Simulation summary

When tarapacaite (potassium chromate(VI)) is calculated with r2SCAN+rVV10, the volume is 16.0 Å³ per atom. Experimentally, it has a volume of 16.84 Å³/atom (diffraction).
When a potassium-for-calcium substitution in Ca3Si2P4 (P21/c) is calculated with the study of a defect (r2SCAN, against HSE06's band edges), the defect's formation energy in mid-gap, under the growth that favours it is 0.83 eV.
When LaIrO3 (Pnma) is calculated with r2SCANh, the calculated band gap is 2.00 eV.
We ran DFT-r2SCAN on Y4Zn3In (R-3m) and found that its surface energy of the lowest termination of the easiest face is 1.07 J/m² and its work function of the lowest termination of the easiest face is 3.78 eV.
We ran DFT-r2SCAN on the (211) surface of SrCaMnO4 (I4mm) (remark: may be polar) and found that its surface energy is 1.33 J/m².
When Bi15Sc16RuS48 (0001) (R3) is calculated with DFT-r2SCAN, the surface energy is 0.45 J/m².
We ran DFT-HSE06 on Cu4ScRh3(SO4)8 (C2/m) and found that its calculated band gap with spin-orbit coupling is 1.98 eV, its density is 3.48 g/cm³ and its energy above competing phases is 48 meV/atom.
When Sc2MgHf (P4/mmm) is calculated with r2SCAN, with faces that a learned potential relaxed and DFT didn't, the formation energy of a 5 nm particle, from slabs that a learned potential relaxed and DFT didn't is 0.238 eV per atom.
We ran DFT-r2SCAN on the (02-21) surface of Y2Ni15Cu2 (R-3m) and found that its surface energy is 2.16 J/m².
When ScMgGa2 (001) (Amm2) is calculated with DFT-r2SCAN, the adsorption energy of whole H2 in r2SCAN is -0.19 eV.
We ran DFT-r2SCAN on Pt6Cu5 (P1) and found that its adsorption energy of C by r2SCAN is 1.899 eV, its adsorption energy of CH3 by r2SCAN is 0.28 eV and its adsorption energy of C less that of CH3 by r2SCAN is 1.62 eV.
We ran r2SCAN+rVV10 on Heusler Ru2FeSn (110) and found that its work function is 4.56 eV.
We ran DFT-PBEsol on La6Rh3Pd (P21/m) and found that its bulk modulus is 50 GPa.
We ran DFT-r2SCAN on Y3Si5 (Fdd2) and found that its elongation of the equilibrium shape is 1.01, its flatness of the equilibrium shape is 1.127, its share of the equilibrium shape on its main form of face is 30 %, its mean surface energy of the equilibrium shape is 1.07 J/m², its formation energy of a 5 nm particle is -0.548 eV per atom and its sphericity of the equilibrium shape is 0.95.
When Ga2BiAs (102) (I-42d) is calculated with r2SCAN+rVV10, the surface energy is 0.65 J/m².
We ran r2SCAN+rVV10 on lithium lead triiodide (R-3) and found that its magnetic moment is 0.00 μB per atom.